Calculated properties

## HCl (space group P63/m)
r2SCAN+D4 results
cell volume per atom: 19.7 Å3/atom
experiment: HCl (Cmc21): volume = 19.77 Å³/atom (diffraction)

## rubidium tetraperoxotantalate (Rb₃Ta(O₂)₄) (space group I-42m)
r2SCAN results
cell volume per atom: 16.7 Å3/atom
experiment: volume = 16.76 Å³/atom (diffraction)

## KNaRhH₅ (space group Pmm2)
r2SCAN results
cell volume per atom: 13.2 Å3/atom

## GeOsS (space group Pmn2₁)
r2SCAN results
optical permittivity ε_opt: 17.15
lowest zone-center optical phonon frequency: 121 1/cm
max. Gamma-point phonon frequency (incl. LO/TO splitting): 446 1/cm

## BaO₄H₂ (space group Pccn)
r2SCAN results
total magnetic moment per atom: 0.00 μB per atom

## orthorhombic tin(II) sulfide (space group Pnma)
HSE06 results
calculated Eg (direct): 1.65 eV
D_calc: 4.98 g/cm^3
formation energy with respect to competing phases: -80 meV atom⁻¹
experiment: smallest direct gap = 1.39 eV (alpha-SnS, orthorhombic Pnma, single crystal, 27 K, spectroscopic ellipsometry), density = 5.08 g/cm³ (288 to 298 K)

## Zr₂HIBr₅ (space group Cm)
optB86b-vdW results
total magnetic moment per atom: 0.11 μB per atom

## CaZrSe₂ (space group R-3m)
r2SCAN, from the optical spectrum results
Drude plasma energy ħω_p: 4.30 eV

## CsRbAu (space group Cmcm)
r2SCAN, from the Fermi surface results
mean intraband plasma frequency: 2.27 eV

## SrPo₂ (space group I4/mcm)
r2SCAN results
calculated bandgap: 0.00 eV

## Nb₂In₇C (space group R-3m), wavelength: 633, thickness: 10
PBEsol, from the optical spectrum results
Drude plasma energy ħω_p: 5.33 eV

## GdReH₉ (space group P-6m2), element: H
a learned potential, harmonic, on a structure that the potential relaxed and DFT didn't results
minimum optical mode frequency at Γ from a machine-learning force field (MLFF, imaginary modes negative): 93 1/cm
ω_max(Γ) (MLIP, no LO-TO splitting): 2142 1/cm
lowest phonon frequency at cell-doubling wavevectors from a machine-learning potential (negative if imaginary): 56 1/cm
imaginary soft-mode frequency from an ML potential (most negative value, 0 if none): 0 1/cm
MLIP maximum phonon frequency: 2142 1/cm
first moment of the normalised phonon DOS from a machine-learned potential: 955 1/cm

## monoclinic copper germanium sulphide (space group Cc)
r2SCAN with independent particles and HSE06's gap results
maximum theoretical power conversion efficiency (PCE) of a solar absorber layer 50 nm thick: 20.0 %

## RaSrSi (space group Pnma)
LAK results
cell volume per atom: 38.5 Å3/atom

## Cs₄PtH₄ (space group I4/mmm)
r2SCAN results
total magnetic moment per atom: 0.00 μB per atom

## calcium phosphorofluoridate (CaPO₃F) (space group C2/m)
r2SCAN results
D_calc: 2.91 g/cm^3
cohesive energy Ec: 5.54 eV per atom